We ran DFT-PBEsol on a neutral S vacancy in sodium lutetium sulfide (space group R-3m, No. 166) (28 atoms per supercell, pure elements as reference) (remark: doubtful: it includes the strain energy of another functional's geometry) and found that its formation energy E_f is 4.76 eV.

When a neutral Al-on-In antisite (site 1 of 2) in ordered In0.75Al0.25As (space group Pmm2, No. 25) (32 atoms per supercell, pure elements as reference) is calculated with DFT (LDA) (remark: doubtful: it includes the strain energy of another functional's geometry), the formation energy E_f is -0.23 eV.

When P at the O position (site 4 of 4) in ordered Mg0.875Zn0.125O (space group P2/m, No. 10) (1 out of 16) is calculated with DFT-PBEsol, the calculated largest Eg near the Fermi energy is 1.426 eV and the calculated occupied-unoccupied gap is 0.000 eV.

When the KPtS6I(11-20) surface (space group P312, No. 149) (film thickness 9.2 Å) is calculated with DFT-PBEsol, the average nearest-neighbour interatomic distance is 2.360 Å, the film thickness (nucleus to nucleus) is 8.685 Å and the shortest interatomic distance d_min is 2.019 Å.

We ran PW91 on the Li2HCl(11-20) surface (space group R-3m, No. 166) (film thickness 5.0 Å) (remark: doubtful: it includes the strain energy of another functional's geometry) and found that its E_surf is 0.32 J m⁻².

Experiment gives HfSSe (P-3m1) a = 3.694 Å (CdI2 type). When HfSSe (space group P-3m1, No. 164) is calculated with PBE+D3(BJ), the a is 3.657 Å and the unit-cell parameter c is 11.84 Å.

We ran DFT-PBEsol on ordered Hg0.5Zn0.5Se (space group P3m1, No. 156) and found that its lowest optical-branch frequency at the BZ center (negative for an imaginary mode) is 29.20 cm⁻¹.

When YInGa4Al2N8 (space group Pm) is calculated with DFT-PBEsol, the mean separation ⟨d⟩ between indium and its 4 closest neighbors is 2.108 Å and the mean separation ⟨d⟩ between yttrium and its 4 closest neighbors is 2.166 Å.

When the rubidium silicofluoride(1 1 0) surface (space group Fm-3m, No. 225) (film thickness 12.2 Å) is calculated with DFT (r2SCAN), the conduction band minimum below the vacuum level is 0.81 eV.

When Fe at the Mo position (site 1 of 2) in W2Mo2S3Se5 (space group P3m1, No. 156) (1 out of 6) is calculated with PBE+D3(BJ), the net spin magnetisation per cell is 2 μ_B and the maximum local spin moment is 1.349 μ_B.

We ran r2SCAN+rVV10 on a sheet of TaW3S8 (space group Cm) (2 layers) and found that its electronic density of states near the Fermi level (within about 0.2 eV) is 0.262 states/eV per atom.

We ran optB88-vdW on the (001) surface of W5Mo2 (space group C2/m) (5.3 Å film) and found that its electronic density of states near the Fermi level (within about 0.2 eV) is 1.134 states/eV per atom.

We ran RPBE+D3 on O at the F position in Cu2NF (space group P-4m2, No. 115) (doped with 25% oxygen) and found that its electronic density of states near the Fermi level (within about 0.4 eV) is 0.366 states/eV per atom.

When the LaNiBN(0 0 1) surface (space group P4/nmm, No. 129) (film thickness 14.7 Å) is calculated with DFT (r2SCAN), the E_surf is 0.95 J m⁻².

We ran DFT-PBE on Pb at the Bi position in ScBi2AlO6 (space group R-3, No. 148) (1 out of 8) (remark: doubtful: it includes the strain energy of another functional's geometry) and found that its ΔE_sub is 1.01 eV.

We ran HSEsol on a neutral Mg vacancy (site 2 of 2) in Mg3ZnO4 (space group R-3m) (32-atom cell) and found that its calculated largest Eg near the Fermi energy is 4.199 eV, its calculated occupied-unoccupied gap is 0.000 eV, its net spin magnetisation per cell is 1.992 μ_B and its maximum local spin moment is 0.262 μ_B.

We ran DFT-PBEsol on the (11-20) surface of GaAlInP3 (space group P3m1) (4.0 Å film) and found that its E_surf is 0.66 J m⁻².

When ordered Hf0.2Ti0.8N (space group Immm, No. 71) is calculated with DFT-PBE, the formation enthalpy is -1.67 eV/atom.

We ran DFT-PBEsol on the Ta2NbN3(0 1 0) surface (space group Amm2, No. 38) (film thickness 5.9 Å) and found that its electronic density of states near the Fermi level (within about 0.2 eV) is 0.567 states/eV per atom.

When the Li3Ga2(10-11) surface (space group R-3m, No. 166) (film thickness 10.9 Å) is calculated with DFT (LDA) (remark: doubtful: it includes the strain energy of another functional's geometry), the E_surf is 0.92 J m⁻².

In experiments on LiSn (P2/m), the volume is 20.53 Å³/atom (diffraction). When LiSn (space group P2/m) is calculated with SevenNet-l3i5 (machine-learned potential), the V/N is 20.8 Å³/atom.

We ran MACE-MPA-0 (machine-learned potential) on the indium gallium zinc oxide(11-20) surface (space group R3m, No. 160) (film thickness 6.7 Å) and found that its E_surf is 0.98 J m⁻².

When Mg2GeSiN4 (space group Pc, No. 7) is calculated with DFT-PBEsol, the electron effective mass is 0.30 mₑ.

When the SnSi2N4(0 1 0) surface (space group P21/m, No. 11) (film thickness 7.6 Å) is calculated with rSCAN, the conduction band minimum below the vacuum level is 5.54 eV.